1. C2H5AgN2O5 (P21, monoclinic): r²SCAN+rVV10 volume per atom 9.1 Å³/atom [expt.: volume 9.49 Å³/atom (150 K, diffraction)]